First-principles data

* MgSiS3 (C2/c): SevenNet-l3i5 (machine-learned potential) modulus of rigidity (Hill average) 25.80 GPa, aggregate Young's modulus Y (VRH) 65.66 GPa, VRH Poisson's ratio 0.272, polycrystalline longitudinal sound velocity 5.837 km s⁻¹, transverse elastic wave velocity in the polycrystal 3.264 km s⁻¹, Debye temperature ΘD from the average sound velocity 396.1 K
* In6P4SbAs (C222, no. 21): DFT-r2SCAN modulus of rigidity (Hill average) 30.65 GPa, aggregate Young's modulus Y (VRH) 78.81 GPa, VRH Poisson's ratio 0.286, HV (empirical estimate) 4.627 GPa, polycrystalline longitudinal sound velocity 4.496 km s⁻¹
* Mg3SeTe2 (I-4m2, no. 119): DFT (LDA) modulus of rigidity (Hill average) 13.43 GPa, aggregate Young's modulus Y (VRH) 36.57 GPa, C11 67.69 GPa, C12 28.17 GPa, C13 38.16 GPa
* Pb2As2S3Po2 (P-3m1, no. 164): r²SCAN+rVV10 modulus of rigidity (Hill average) 23.27 GPa, aggregate Young's modulus Y (VRH) 59.42 GPa, C11 93.60 GPa, C12 29.22 GPa, C13 28.83 GPa
* KNaMnCl6 (P312, no. 149): MACE-MPA-0 (machine-learned potential) modulus of rigidity (Hill average) 3.86 GPa, aggregate Young's modulus Y (VRH) 10.01 GPa, C11 17.76 GPa, C12 8.82 GPa, C13 3.90 GPa, C33 9.98 GPa
* NbP (I41md): DFT-PBEsol modulus of rigidity (Hill average) 115.4 GPa, aggregate Young's modulus Y (VRH) 291.0 GPa, C11 347.7 GPa, C12 166.9 GPa, C13 134.2 GPa, C33 279.6 GPa; vs observed: C11 = 350 GPa (tetragonal non-centrosymmetric, single crystal, 77 K, ultrasound pulse-echo), C33 = 280 GPa (tetragonal, 1.8 K, ultrasound pulse-echo with density)
* LaPd4Zn (P-6m2, no. 187): SevenNet-0 (machine-learned potential) modulus of rigidity (Hill average) 26.25 GPa, aggregate Young's modulus Y (VRH) 73.74 GPa, total energy with respect to the Cmmm structure 69.09 meV/atom, VRH Poisson's ratio 0.405, polycrystalline longitudinal sound velocity 4.207 km s⁻¹, transverse elastic wave velocity in the polycrystal 1.684 km s⁻¹
* Co5B2 (C2/c): SevenNet-l3i5 (machine-learned potential) modulus of rigidity (Hill average) 80.60 GPa, aggregate Young's modulus Y (VRH) 217.7 GPa, VRH Poisson's ratio 0.350, polycrystalline longitudinal sound velocity 6.560 km s⁻¹, transverse elastic wave velocity in the polycrystal 3.147 km s⁻¹, Debye temperature ΘD from the average sound velocity 502.4 K
* hexagonal palladium monotelluride: MACE-MPA-0 (machine-learned potential) modulus of rigidity (Hill average) 15.78 GPa, aggregate Young's modulus Y (VRH) 44.67 GPa, C11 114.2 GPa, C12 85.68 GPa, C13 71.32 GPa, C33 108.3 GPa
* Pd2CoNiGe2 (P-4m2, no. 115): MACE-MPA-0 (machine-learned potential) modulus of rigidity (Hill average) 38.68 GPa, aggregate Young's modulus Y (VRH) 107.1 GPa, C11 178.1 GPa, C12 152.8 GPa, C13 121.4 GPa, C33 250.0 GPa
* BaLaAlO4 (I4mm, no. 107): DFT-PBEsol modulus of rigidity (Hill average) 71.58 GPa, aggregate Young's modulus Y (VRH) 184.8 GPa, C11 235.8 GPa, C12 101.8 GPa, C13 104.2 GPa
* TaRuNiSi3 (R3m, no. 160): PET-OMat-S (machine-learned potential) modulus of rigidity (Hill average) 54.55 GPa, aggregate Young's modulus Y (VRH) 147.9 GPa, C11 230.8 GPa, C12 133.5 GPa, C13 131.8 GPa, C33 287.5 GPa
* LiLuRhSb (F-43m, no. 216): SevenNet-0 (machine-learned potential) modulus of rigidity (Hill average) 20.88 GPa, aggregate Young's modulus Y (VRH) 59.02 GPa, C11 121.1 GPa, C12 110.5 GPa, C44 47.06 GPa, VRH Poisson's ratio 0.414
* CuPdAu2In (P3m1, no. 156): PET-OMat-S (machine-learned potential) modulus of rigidity (Hill average) 22.97 GPa, aggregate Young's modulus Y (VRH) 64.36 GPa, C11 138.3 GPa, C12 97.44 GPa, C13 80.38 GPa, C33 183.4 GPa
* Mo5Ag3 (C2/m, no. 12): PET-OMat-S (machine-learned potential) modulus of rigidity (Hill average) 32.26 GPa, aggregate Young's modulus Y (VRH) 91.26 GPa, VRH Poisson's ratio 0.414, polycrystalline longitudinal sound velocity 4.657 km s⁻¹, transverse elastic wave velocity in the polycrystal 1.782 km s⁻¹, Debye temperature ΘD from the average sound velocity 236.8 K
* Fe6N (P-31m, no. 162): SevenNet-l3i5 (machine-learned potential) modulus of rigidity (Hill average) 61.04 GPa, aggregate Young's modulus Y (VRH) 164.6 GPa, C11 257.0 GPa, C12 136.2 GPa, C13 131.3 GPa, C33 317.0 GPa
* InAl2B2Sb4P (Imm2): MACE-MPA-0 (machine-learned potential) modulus of rigidity (Hill average) 28.30 GPa, aggregate Young's modulus Y (VRH) 74.71 GPa, VRH Poisson's ratio 0.320, HV (empirical estimate) 4.273 GPa, polycrystalline longitudinal sound velocity 4.671 km s⁻¹, transverse elastic wave velocity in the polycrystal 2.403 km s⁻¹
* TiNbNiAl5 (P2, no. 3): PET-OMat-S (machine-learned potential) modulus of rigidity (Hill average) 63.07 GPa, aggregate Young's modulus Y (VRH) 160.9 GPa, VRH Poisson's ratio 0.276, polycrystalline longitudinal sound velocity 6.713 km s⁻¹, transverse elastic wave velocity in the polycrystal 3.734 km s⁻¹, Debye temperature ΘD from the average sound velocity 498.2 K
* Co3Ni2Cu2 (R3m): EAM (force field) modulus of rigidity (Hill average) 66.35 GPa, aggregate Young's modulus Y (VRH) 174.1 GPa, C11 274.4 GPa, C12 111.9 GPa, C13 84.63 GPa, C33 281.2 GPa
* iridium monosilicide (P63/mmc, no. 194): PET-MAD-S 1.6 (machine-learned potential) modulus of rigidity (Hill average) 86.71 GPa, aggregate Young's modulus Y (VRH) 229.5 GPa, C11 285.2 GPa, C12 234.3 GPa, C13 90.30 GPa, C33 561.5 GPa
* Co2NiCu (P4mm): PET-OMat-S (machine-learned potential) modulus of rigidity (Hill average) 80.71 GPa, aggregate Young's modulus Y (VRH) 209.9 GPa, C11 308.8 GPa, C12 76.48 GPa, C13 145.1 GPa, C33 228.9 GPa
* LaZnP (P63/mmc, no. 194): DFT-PBEsol modulus of rigidity (Hill average) 61.07 GPa, aggregate Young's modulus Y (VRH) 149.7 GPa, C11 175.3 GPa, C12 58.58 GPa, C13 58.70 GPa, C33 124.9 GPa
* Ti6GaN (R-3): MACE-MPA-0 (machine-learned potential) modulus of rigidity (Hill average) 42.54 GPa, aggregate Young's modulus Y (VRH) 114.3 GPa, C11 203.9 GPa, C12 93.25 GPa, C13 70.60 GPa, C33 220.0 GPa
* HfZr2Se6 (P-31c, no. 163): PET-OMat-S+D3(BJ) (machine-learned potential) modulus of rigidity (Hill average) 28.99 GPa, aggregate Young's modulus Y (VRH) 70.44 GPa, highest zone-center phonon frequency of the computed cell 257.0 1/cm, relative energy vs. the P-31m ordering with 67% heteroatomic pairs -0.058 meV/atom, VRH Poisson's ratio 0.215
* Zr2WTi2C5 (R3m, no. 160): PET-OMat-S (machine-learned potential) modulus of rigidity (Hill average) 174.5 GPa, aggregate Young's modulus Y (VRH) 424.8 GPa, C11 481.1 GPa, C12 132.3 GPa, C13 143.2 GPa, C33 453.9 GPa
* Mo2Cr2C3 (C2/m, no. 12): SevenNet-l3i5 (machine-learned potential) modulus of rigidity (Hill average) 66.79 GPa, aggregate Young's modulus Y (VRH) 171.6 GPa, VRH Poisson's ratio 0.284, polycrystalline longitudinal sound velocity 5.545 km s⁻¹, transverse elastic wave velocity in the polycrystal 3.044 km s⁻¹, Debye temperature ΘD from the average sound velocity 455.3 K
* SrInGaO4 (Imma, no. 74): SevenNet-l3i5 (machine-learned potential) modulus of rigidity (Hill average) 30.66 GPa, aggregate Young's modulus Y (VRH) 84.61 GPa, VRH Poisson's ratio 0.380, polycrystalline longitudinal sound velocity 5.325 km s⁻¹, transverse elastic wave velocity in the polycrystal 2.343 km s⁻¹, Debye temperature ΘD from the average sound velocity 324.6 K
* LaGaN2 (P3121): MACE-MPA-0 (machine-learned potential) modulus of rigidity (Hill average) 47.57 GPa, aggregate Young's modulus Y (VRH) 125.2 GPa, C11 180.6 GPa, C12 88.93 GPa, C13 76.70 GPa, C33 172.7 GPa
* PbCdSn2S4 (P2/m, no. 10): PET-OMAD-S (machine-learned potential) modulus of rigidity (Hill average) 23.01 GPa, aggregate Young's modulus Y (VRH) 61.36 GPa, VRH Poisson's ratio 0.333, polycrystalline longitudinal sound velocity 3.869 km s⁻¹, transverse elastic wave velocity in the polycrystal 1.935 km s⁻¹, Debye temperature ΘD from the average sound velocity 226.8 K
* Cd4STe3 (R3m, no. 160): Stillinger-Weber (force field) modulus of rigidity (Hill average) 23.10 GPa, aggregate Young's modulus Y (VRH) 59.47 GPa, C11 79.48 GPa, C12 31.54 GPa, C13 28.54 GPa, C33 83.55 GPa
* Ga3Al3P2Sb4 (Cm, no. 8): PET-OMAD-S (machine-learned potential) modulus of rigidity (Hill average) 29.97 GPa, aggregate Young's modulus Y (VRH) 76.59 GPa, VRH Poisson's ratio 0.278, HV (empirical estimate) 4.526 GPa, polycrystalline longitudinal sound velocity 4.638 km s⁻¹, transverse elastic wave velocity in the polycrystal 2.574 km s⁻¹
* Ga4Al4P5As3 (P3m1, no. 156): PET-OMat-S (machine-learned potential) modulus of rigidity (Hill average) 43.63 GPa, aggregate Young's modulus Y (VRH) 108.9 GPa, C11 134.4 GPa, C12 47.39 GPa, C13 31.80 GPa, C33 156.2 GPa